First-principles data

Al₃PAs₂ in P3m1, ε_biax = -1% in the (101̄0) plane
functional: PET-OMat-S+D3(BJ) (machine-learned potential)
volume: 21.6 Å³ per atom

AgCo2Ge in Fm-3m, on the lattice of LiCo2Ge
functional: r2SCAN
mean distance to the nearest neighbour: 2.400 Å
mean distance from the Ag site to its 8 nearest neighbours: 2.400 Å

MoCoNiCu in I4̄m2
functional: revPBE
density of states within about 0.2 eV of the Fermi level: 0.765 states/eV per atom
mean Fermi velocity: 2.873 10⁵ m/s

CsCl-type RhMg
functional: r2SCAN
Drude plasma energy (mean over directions): 7.217 eV
resistivity times mean free path, ρλ (mean over directions): 7.705 10⁻¹⁶ Ω m²

cubic zinc monosulfide
functional: PBEsol
lattice constant a: 5.358 Å
density: 4.207 g/cm³
mean distance to the nearest neighbour: 2.320 Å
mean distance from Zn to its 4 nearest neighbours: 2.320 Å
lab value: a = 5.42 Å (β), density = 4.087 g/cm³ (cubic, 298 K)

strontium in Fm3̄m
functional: PBE
remark: doubtful: the average over energy may be far from the value at the Fermi level itself, and can even change the other way
density of states within about 0.4 eV of the Fermi level: 1.274 states/eV per atom

rock-salt NaBr in Fm-3m, at 6 GPa
functional: HSE06@PBE
calculated smallest direct gap: 6.035 eV
lab value: NaBr (rock-salt, Fm-3m) at ambient pressure: band gap = 7.5 eV (approximate)

Ti2CuGa in I4/mmm, on the lattice of Ti2CuAl
functional: PBEsol
magnetic moment: 0.00 μB per atom

L12 Pd3Sn in Pm-3m
functional: PBEsol
remark: without LO-TO splitting
highest zone-center phonon: 207 cm⁻¹

cubic Laves phase Rh₂La
functional: LDA
volume: 17.8 Å³ per atom
lab value: volume = 18.49 Å³/atom (diffraction)

rock-salt NaCl in Fm3̄m, under an applied pressure of 6 GPa
functional: PET-OMAD-S (machine-learned potential)
bulk modulus: 52 GPa
lab value: NaCl (halite, Fm-3m) at ambient pressure: bulk modulus = 24.7 GPa (298 K, adiabatic, Voigt-Reuss-Hill average)

NaAsCO in R3m
functional: SCAN
formation energy: -0.43 eV per atom

vacancy-ordered double perovskite cesium chlorostannate in Fm3̄m
functional: PBEsol
volume: 30.8 Å³ per atom
lab value: volume = 30.97 Å³/atom (diffraction)

D022 vanadium trialuminide
functional: r2SCAN
lowest optical phonon at the zone centre (negative if imaginary): 228.9 cm⁻¹

rock-salt strontium monotelluride, +1.6% biaxial strain parallel to (001), zero out-of-plane strain
functional: GW (G₀W₀@PBE)
calculated smallest direct gap: 3.653 eV
lab value: unstrained SrTe (Fm-3m): smallest direct gap = 3.6 eV (optical spectroscopy)

AlB2-type yttrium diboride, ε_biax = +1.5% in the (101̄0) plane
functional: r2SCAN
remark: doubtful; without LO-TO splitting
highest zone-center phonon: 618 cm⁻¹

rock-salt magnesium monoxide, under an applied pressure of 6 GPa
functional: PBEsol on HSE06 bands + SOC
electron mobility at 300 K (mean over directions): 326.4 cm²/(V s)
lab value: MgO (Fm-3m) at ambient pressure: electron mobility = 10 cm²/(V s)

rock-salt lead monotelluride
functional: GW (G₀W₀@PBE)
calculated band gap: 0.94 eV
lab value: band gap = 0.31 eV (rock salt, 300 K)

ordered Sn₀.₅Ge₀.₅S₀.₅Se₀.₅ in R3m, ε_biax = +3% in the (0001) plane
functional: PBEsol
volume: 23.3 Å³ per atom

WVC₂ in P4̄m2
functional: MACE-MPA-0 (machine-learned potential)
volume: 11.8 Å³ per atom

GaB2N2P in I-4m2, +2.4% biaxial strain in the (001) plane
functional: PBEsol
strain normal to the (001) plane: -1.586 %

MgAgAs-type TiPtGe
functional: optB88-vdW
volume: 18.0 Å³ per atom

cadmium germanium nitride in R3̄m, in the unit cell of ZnGeN₂
functional: GLLB-SC
calculated band gap: 2.32 eV

Rb4I3Cl in Pm-3m
functional: PET-OMAD-S (machine-learned potential)
volume: 45.7 Å³ per atom